NbWHf2O8 (Pm); MACE-MPA-0 (machine-learned potential); volume per atom: 12.7 A^3/atom
CaSnO3 (R-3); HSE06@PBE; theoretical band-gap energy: 4.74 eV [measured: band gap 4.4 eV (powder, optical absorption)]
GaIn2AlN4 (P-42m); HSE06@PBE; theoretical band-gap energy: 1.85 eV
Ru2NiAl3 (Cmmm), Au substituting for Ru, under +0.75% of biaxial strain in the (001) plane, 25% Au; DFT-PBEsol; density of states within about 0.4 eV of the Fermi energy: 0.352 states/eV per atom
ZnBe3S2Te2(11-20) (R3m), 5.8 Å slab; DFT-r2SCAN; surface energy per unit area: 0.42 J m-2
Ge3Si3N8 (Pm), neutral V_Si center (site 2 of 3), supercell size: 42 atoms; WC; total spin magnetic moment of the cell: 4 Bohr magnetons; highest spin magnetic moment among all atomic sites: 0.885 Bohr magnetons
Ru3Ta (Pm-3m); WC (remark: doubtful: it includes the strain energy of another functional's geometry); enthalpy of formation: -0.17 eV atom⁻¹
tetradymite-type Sb2SeTe2, freestanding sheet, 2L; DFT (LDA); theoretical smallest direct gap: 0.442 eV [measured: bulk Sb2SeTe2 (R-3m): band gap 0.34 eV (296 K, optical transmission)]
YMg4RbSb4 (P2/m); DFT-PBEsol; volume per atom: 29.2 A^3/atom
rock-salt ZnO(001), 4.3 Å slab; PBEsol+D3; surface energy per unit area: 1.36 J m-2
TaPO5, (100)-oriented film, thickness ≈ 10 Å, indices referred to the ordered cell, S substituted for the outermost O; DFT-PBEsol; average nearest-neighbor distance: 1.685 Å; vertical distance between the top and bottom atoms: 10.10 Å; first-neighbor distance from a substitutional site to the film's host atoms: 1.916 Å
TiP-type ZrAs, Sn_As center (site 2 of 2), sublattice concentration 1/16; DFT-PBE; ΔE_sub: 1.60 eV